Simulation summary

BaMgSe2 (space group Cmcm) by hybrid DFT (HSE06) -> computed lowest direct bandgap 3.078 eV
HfCo2Ga (space group Fm-3m), -1% uniaxial strain along [111] by DFT (r2SCAN) -> cell parameter a 5.978 Å, mass per unit volume 11.38 g cm⁻³, mean distance to the closest neighbouring atom 2.563 Å, shortest bond length from Co to its first coordination sphere 2.560 Å, first-shell Co bond distance (max.) 2.598 Å, average Poisson strain 0.262 %; vs lab value: unstrained HfCo2Ga (Fm-3m): a = 6.032 Å
Nb3W2Mo4 (space group P-3m1) by MACE-MPA-0 (machine-learned potential) -> volume per atom 16.5 Å^3/atom
Mg<sub>4</sub>Pt<sub>2</sub>GaGe (space group P-6m2, hexagonal) by SevenNet-l3i5 (machine-learned potential) -> Voigt–Reuss–Hill shear modulus 18.67 GPa, isotropic Young's modulus in the Voigt–Reuss–Hill (VRH) scheme 52.02 GPa, single-crystal elastic constant C11 136.0 GPa, single-crystal elastic constant C12 106.2 GPa, single-crystal elastic constant C13 48.70 GPa, single-crystal elastic constant C33 94.72 GPa
PdIn (space group R-3m, rhombohedral) by DFT (r2SCAN) -> mass per unit volume 10.10 g cm⁻³, mean distance to the closest neighbouring atom 2.790 Å, cell parameter a 3.151 Å, cell parameter along the c axis 12.69 Å, shortest interatomic distance involving Pd 2.790 Å
CuAu-ordered CuAlSe2 (space group P-4m2), -1.6% uniaxial strain along [110] by PET-MAD-S 1.6+D3(BJ) (machine-learned potential) (remark: without LO-TO splitting) -> maximum zone-center phonon frequency (no LO-TO splitting) 390 cm^-1
ScAgZrS<sub>4</sub> (space group Imma, orthorhombic) by hybrid DFT (HSE06) -> computed lowest direct bandgap 1.393 eV
CaPdNiP<sub>2</sub> (space group I-4m2, tetragonal) by r2SCAN+SOC -> volume per atom 15.4 Å^3/atom